Calculated properties

Calculations on 2H-NbSe2 [P63/mmc] with r2SCAN+rVV10 yield a volume of 22.3 Å³ per atom. In experiments on it, the volume is 21.44 Å³/atom (diffraction).
Calculations on Fe₃N₂S [Imm2] with r²SCAN yield a calculated density of 4.89 g/cm³, a formation energy ΔEcp relative to the most competing phases of 54 meV atom⁻¹, an atomisation energy per atom of 4.65 eV per atom and an electronic DOS g(EF) of 0.36 per eV per atom.